crystal	symmetry	case	theory	remark	calculated band-gap energy [eV]	experiment
In2BP3O12	P63/m, hexagonal	on the r2SCAN structure	QSGW with the vertex	-	8.60	-
Li4GeS4	Pnma	on the r2SCAN structure	DD-RSH-CAM with spin-orbit coupling	-	4.73	band gap = 4.13 eV (orthorhombic)
monoclinic WO3	P21/c, monoclinic	-	r²SCAN+rVV10, corrected for spin-orbit coupling	-	2.19	band gap = 2.8 eV (approximate)
cubic HgF2	-	-	r²SCANh	-	2.49	-
wulfenite (MoPbO4)	I41/a, tetragonal	on the r2SCAN structure	CAM-B3LYP	-	6.64	-
cubic NaClO3	-	-	r²SCAN+D4	-	6.22	-
CuBaSF	P4/nmm, tetragonal	-	optB86b-vdW	-	1.64	band gap = 3.2 eV (optical measurement)
2-MnP4	-	-	PBE	-	0.42	MnP4 (monoclinic 8-layer (8L), C2/c): band gap = 0.28 eV (single crystal, thermal gap, twice the resistivity activation energy, resistivity vs temperature)
pyrite-type ZnS2	-	on the r2SCAN structure	G0W0@r²SCAN	-	2.73	band gap = 2.7 eV
rhombohedral PbCs4Br6	-	-	PBE0	-	5.47	optical gap = 3.94 eV (single crystal, 295 K, optical absorption)
calciotantite (Ta4CaO11)	-	on the r2SCAN structure	evGW0	-	5.72	band gap = 4.4 eV (powder)
Na2ZnGe2S6	Cc	on the r2SCAN structure	HISS	-	3.97	band gap = 3.25 eV
alpha-MoNa2O4	-	-	r2SCAN	-	4.86	optical gap = 4.57 eV (absorption edge from [F(R)hv]^2 plot, UV-Vis diffuse reflectance)
Pb2O3	P21/c, monoclinic	on the r2SCAN structure	r²SCAN0	-	2.88	-
Tl6SeI4	P4/mnc, tetragonal	-	B3LYP	it relaxed far from the starting structure	2.97	band gap = 1.86 eV (tetragonal, direct)
HgGdCsSe3	Cmcm, orthorhombic	-	PBE0	-	3.02	band gap = 2.53 eV (orthorhombic, single crystal, (001) face)
α-WCl6	-	-	r²SCANh	-	2.61	-
InKSe2	C2/c, monoclinic	-	r²SCAN+D3	-	2.11	InKSe2 (C2/c): band gap = 2.71 eV (film, UV/visible spectroscopy)
ZnCr2O4	Fd-3m	on the r2SCAN+U structure	G0W0@r²SCAN+U with spin-orbit coupling	-	4.27	-
ZrCl4	P2/c, monoclinic	-	B3LYP	it relaxed far from the starting structure	5.41	-
Sn3CdCs2Se8	P212121, orthorhombic	on the r2SCAN+rVV10 structure	TASK	-	2.14	band gap = 2.16 eV (orthorhombic)
GaMnFe2	Fm-3m, cubic	-	optB86b-vdW	-	0.00	-
CdSr2Ge2OS6	P-421m, tetragonal	on the r2SCAN structure	r²SCANh	-	3.57	band gap = 3.62 eV (optical)
vacancy-ordered double perovskite Cs2TeI6	-	-	LDA	-	0.93	optical gap = 1.52 eV (optical)